| crystal | space group | case | method | remark | result | expt. |
|---|---|---|---|---|---|---|
| ZrTaWC3 | P-3m1 | -1.6% uniaxial strain along [1-100] | PET-MAD-S 1.6 (machine-learned potential) | - | volume 11 Å³/atom | - |
| Pb6SSe2Te3 | C2 | +2.4% biaxial strain in the (100) plane | GFN1-xTB (tight binding) | - | volume 28 Å³/atom | - |
| VCdAgO4 | Pnma | -2.4% uniaxial strain along [001] | PBE+U | - | electron effective mass 0.94 m_e | - |
| PtWZr2Si4 | Pm | - | GGA-PBE | - | volume 17 Å³/atom | - |
| HfTi3AlN3 | P-6m2 | - | GGA-PBE | - | calculated band gap 0.0 eV | - |
| SiO2 | Cc | -4.5% uniaxial strain along [100], other dimensions held | HSE06@PBE | - | calculated smallest direct gap 7.499 eV | unstrained SiO2 (P42/mnm): optical gap = 8.75 eV (single crystal, 290 K, optical absorption threshold) |
| TiGeSi | P2 | at 12 GPa | GGA-PBEsol | - | density of states within about 0.4 eV of the Fermi level 0.347 states/eV per atom | - |
| Sc4AlN5 | Immm | - | GGA-PBEsol | - | volume 11 Å³/atom | - |
| SrSe2 | I4/mcm | - | GGA-PBEsol | - | volume 27 Å³/atom | - |
| SnP | I4mm | - | GGA-PBEsol | - | density of states within about 0.2 eV of the Fermi level 0.248 states/eV per atom; mean Fermi velocity 13.62 10⁵ m/s; shear modulus (Hill average) 40.41 GPa; Young's modulus (Hill average) 101.2 GPa; energy relative to the P-3m1 structure -59.39 meV/atom; Poisson's ratio (Hill average) 0.253 | - |
| Hf3Si3N8 | C2 | - | MACE-MPA-0+D3(BJ) (machine-learned potential) | - | bulk modulus 175 GPa | - |
| HfTi6C7 | R-3m | -4.5% biaxial strain in the (0001) plane | GFN1-xTB (tight binding) | - | volume 10 Å³/atom | - |
| AlCo4CuSe8 | F-43m | - | GLLB-SC | doubtful | hole mass (harmonic mean over directions) 0.561 m_e | - |
| NbTaHf6C8 | C2/m | -3% biaxial strain in the (001) plane | GGA-PBEsol | - | density of states within about 0.4 eV of the Fermi level 0.225 states/eV per atom; energy relative to the unstrained cell 43.41 meV/atom; mean in-plane stress, positive in tension -19.71 GPa | - |
| TaSi4C3Ge2 | R3m | - | GFN1-xTB (tight binding) | - | density of states within about 0.2 eV of the Fermi level 0.450 states/eV per atom | - |
| Hf2CaSrO6 | Imm2 | - | GGA-PBEsol | - | calculated smallest direct gap 4.075 eV | - |
| Pt2Ti2S4Te3Se | - | sheet | GGA-PBEsol | doubtful | density of states within about 0.2 eV of the Fermi level 0.259 states/eV per atom | - |
| AlGa2As2Sb | Imm2 | +1.5% uniaxial strain along [100] | r²SCAN | - | energy relative to the unstrained cell 1.783 meV/atom; uniaxial stress, positive in tension 1.546 GPa | - |
| α-BeBr2 | - | - | r2SCAN+D3(BJ) | - | volume 26 Å³/atom | volume = 26.77 Å³/atom (diffraction) |
| HfMnSi | Pnma | - | GGA-PBE | - | volume 15 Å³/atom | - |
| Ti3ZrO8 | P-4m2 | - | PET-MAD-S 1.6 (machine-learned potential) | - | volume 12 Å³/atom | - |
| AlPO4 | I-4 | - | HSE06 | - | calculated smallest direct gap 7.593 eV | - |
| Sn4AgAuPd4 | Pm | - | optB88-vdW | - | density of states within about 0.2 eV of the Fermi level 0.345 states/eV per atom | - |
| CuMgS2 | C2/m | - | PET-OMAD-S (machine-learned potential) | - | shear modulus (Hill average) 28.00 GPa; Young's modulus (Hill average) 73.22 GPa; Poisson's ratio (Hill average) 0.307; longitudinal speed of sound in a polycrystal 5.217 km/s; transverse speed of sound in a polycrystal 2.750 km/s; elastic Debye temperature 355.7 K | - |
| parascandolaite (MgKF3) | - | -0.5% biaxial strain in the (110) plane | GGA-PBE | - | static dielectric constant 7 | unstrained MgKF3 (Pm-3m): static permittivity = 5.39 (single crystal, infrared reflectivity at room temperature) |
| TaNbW5Mo | R3m | - | r²SCAN | - | volume 16 Å³/atom | - |
| PtSr2O2S2 | Imm2 | +1% uniaxial strain along [001], other dimensions held | GGA-PBEsol | - | calculated band gap 0.0 eV | - |
| Ta2O5 | Cmmm | +0.5% biaxial strain in the (100) plane | r²SCAN | doubtful | electron effective mass 0.43 m_e | - |
| B4P2AsSb | Pmm2 | - | LDA | - | hole mass (harmonic mean over directions) 0.268 m_e; shear modulus (Hill average) 135.1 GPa; Young's modulus (Hill average) 309.9 GPa; Poisson's ratio (Hill average) 0.147; Vickers hardness (empirical estimate) 20.40 GPa | - |
| V2W2CN3 | Pmm2 | -1% biaxial strain in the (001) plane | r²SCAN | - | calculated band gap 0.0 eV | - |
| AlFeY2O6 | Fm-3m | - | GGA-PBEsol | - | density of states within about 0.2 eV of the Fermi level 0.386 states/eV per atom; spin polarisation near the Fermi level -99.99 %; largest spin moment on one atom 0.877 μB | - |
| Sn6As3I2Cl | C2/m | at 1.5 GPa | MACE-MPA-0 (machine-learned potential) | - | volume 29 Å³/atom | - |